Computed values

Hf4GeC2P (P-6m2), (11-20) surface plane, 8.3 Å film by GGA-PBEsol -> computed energy gap 0.00 eV
PdNi3B2 (Fmm2), (110) surface, 3.7 Å film by GGA-PBEsol -> computed energy gap 0.00 eV
monoclinic GdNbO4, (110) surface plane, 4.8 Å film by GGA-PBEsol -> computed energy gap 3.09 eV; vs measured: GdNbO4 (C2/c): optical gap = 4.93 eV (from a fit that allows for excitons, at an unstated temperature, by diffuse reflectance, on a powder)
TaNi2Al3 (P4/mmm), (110) surface plane, 6.1 Å film by r²SCAN -> computed energy gap 0.00 eV
pyrite-type RhO2, (110) surface plane, 5.1 Å film by PBEsol+DMFT -> computed energy gap 0.00 eV
Mg3BN3 (P4/mmm) by GGA-PBEsol -> computed energy gap 0.19 eV
BaMg5Pt2 (Immm) by HSE -> computed energy gap 0.00 eV
LaAuZnAs2 (P3m1), (11-20) surface, 8.6 Å film by vdW-DF2 -> computed energy gap 0.71 eV
ZrCrB (P4/nmm), (001) surface, 6.7 Å film by HSE -> computed energy gap 0.00 eV
Sc4InGeC2 (P-6m2) by HSE12+SOC -> computed energy gap 0.00 eV
ordered MgGe0.5Si0.5O3 (P21/c), (010) surface plane, 5.0 Å film by HSE -> computed energy gap 4.44 eV
ScBiSb2Se6 (Cm) by HISS -> computed energy gap 1.35 eV
FeCoAl2 (Fm-3m) by PBEsol+SOC -> computed energy gap 0.00 eV
YScN2 (I41/amd), (001) surface plane, 13.9 Å film by TASK -> computed energy gap 0.92 eV
Hg (P63/mmc) by HSE -> computed energy gap 0.00 eV; vs measured: Hg (solid, R-3m): band gap = 0 eV (a metal, no gap)
Sc2CoGa, (110) surface slab, about 9 Å thick by HSE (remark: not the ground state) -> computed energy gap 0.00 eV
SrPtCuAs2 (P4/nmm), (100) surface plane, 6.5 Å film by HSE -> computed energy gap 0.00 eV
Sr3CoC3P3 (P63/m) by GW (G₀W₀@PBEsol) -> computed energy gap 0.81 eV
wolframite-type MgMoO4, (001) surface plane, 9.8 Å film by HISS -> computed energy gap 5.36 eV; vs measured: MgMoO4 (C2/m): optical gap = 4.97 eV (the energy at which the edge's Urbach tails converge, from 100 to 500 K, by optical absorption, on a single crystal)
TiPd4Al3 (R-3m), (11-20) surface plane, 4.3 Å film by HSE -> computed energy gap 0.00 eV
Zr2AlN (R-3m), (11-20) surface plane, 8.0 Å film by HSE -> computed energy gap 0.00 eV
CaY8 (I4/mmm), (110) surface, 15.0 Å film by HSE -> computed energy gap 0.00 eV
SnGe5Se3Te3 (Cm) by HSE -> computed energy gap 0.43 eV
Hf3TiMn3Ir (Pmmm) by HISS -> computed energy gap 0.00 eV
Ti3CoPd2 (P4/mmm) by HISS -> computed energy gap 0.00 eV
CaAuZn2 (Cmcm) by HSEsol -> computed energy gap 0.00 eV
LaZnSi (P63/mmc) by r2SCAN+rVV10 -> computed energy gap 0.00 eV
PdAg3, (100) surface slab, about 12 Å thick ({0001} on the underlying hexagonal axes), with Li for the outermost Ag by r²SCAN -> computed energy gap 0.00 eV
Nb2V3Fe (P63/mmc), (10-10) surface plane, 8.6 Å film by r²SCAN -> computed energy gap 0.00 eV
ordered HfTa0.25Nb0.75N (I4mm) by GGA-PBEsol -> computed energy gap 0.00 eV
RbIn4I5 (I4/m), (110) surface plane, 7.7 Å film by r2SCAN+SOC -> computed energy gap 2.68 eV
V2RhGa (I4/mmm), (100) surface, 8.2 Å film by HSEsol -> computed energy gap 0.00 eV